CaSn₂F₆ [Pmn2₁] by PBE => ρ 2.86 g/cc, formation energy ΔE_cp relative to the most competing phases 26 meV per atom, cohesive energy (E_coh) 4.48 eV atom⁻¹
barium diselenide [P6₃/mmc] by HSE06+D3 => E_f -1.4 eV atom⁻¹
Ca₃RuAg [Im3̄] by r2SCAN => E_f 0.2 eV atom⁻¹
Ag₂SrSiSe₄ [I4̄2m] by HSE06 => mean atomic volume 25 Å^3/atom
rocksalt vanadium mononitride [Fm3̄m], NM calculation by r2SCAN => ρ 6.26 g/cc, cohesive energy (E_coh) 5.88 eV atom⁻¹, total density of states (TDOS) at E_F 0.83 per eV per atom; vs expt.: VN (B1 rock-salt, Fm-3m): density = 6.102 g/cm³ (calculated from X-ray lattice constant); VN (cubic, Fm-3m): cohesive energy = 6.24 eV per atom (atomization enthalpy at 298 K, thermochemical cycle)
K₃AuSe₂ [R3̄c] by HSE06 => computed band gap E_g 3.1 eV
palmierite-type strontium orthovanadate by r2SCAN => E_f -3.1 eV atom⁻¹
Gd₂Hf₅B₁₀C₃ [Cmmm] by r2SCAN => mean atomic volume 11 Å^3/atom
Cu2Mn3O8 [C2/m] by r2SCAN => mean atomic volume 11 Å^3/atom; vs expt.: volume = 10.04 Å³/atom (diffraction)
AuSiP [P2₁3] by r2SCAN => mean atomic volume 21 Å^3/atom
LiAuI4 [P-1] by HSE06 => computed band gap E_g 1.6 eV
filled skutterudite BaOs₄P₁₂ by PBE => mean atomic volume 16 Å^3/atom
MgHSCl [P6₃mc] by G₀W₀@r²SCAN => computed difference between the direct and fundamental G0W0 band gaps without excitonic effects 0.00 eV
Li₂Fe₅S₈ [P2] by r2SCAN => ρ 3.03 g/cc, formation energy ΔE_cp relative to the most competing phases 21 meV per atom, cohesive energy (E_coh) 4.07 eV atom⁻¹
Sr2ScSbO6 [C2/m] by HSE06 => magnetic moment 0.0 μB/atom
KV(SO4)2 [R-3] by r²SCAN+U => ρ 2.97 g/cc, formation energy ΔE_cp relative to the most competing phases -40 meV per atom
BeFe₂(SO₄)F₄ [Amm2] by r²SCAN+U => computed band gap E_g 3.4 eV
BaAl₂Si₂ [I4/mmm] by PBEsol => computed band gap E_g 0.0 eV
Ra2GaNbO6 [Fm-3m] by r²SCANh => computed minimum direct band gap 4.61 eV, ρ 8.71 g/cc, formation energy ΔE_cp relative to the most competing phases 42 meV per atom
LaAl(BO3)2 [R-3] by HSE06 => computed minimum direct band gap 7.19 eV, ρ 4.47 g/cc, formation energy ΔE_cp relative to the most competing phases 18 meV per atom
KAgC₂ [P4/mmm] by HSE06 => computed band gap E_g 3.2 eV
trimanganese tetroxide [I4₁/a] by PBE => mean atomic volume 11 Å^3/atom; vs expt.: Mn3O4 (I41/amd): volume = 11.21 Å³/atom (diffraction)
Ti₂VSb [Ama2] by r2SCAN => ρ 6.58 g/cc, formation energy ΔE_cp relative to the most competing phases 52 meV per atom, cohesive energy (E_coh) 4.50 eV atom⁻¹, total density of states (TDOS) at E_F 1.09 per eV per atom
Cs3Au3As2 [R-3m] by r2SCAN => high-frequency dielectric constant ε_∞ (r2SCAN) 6.83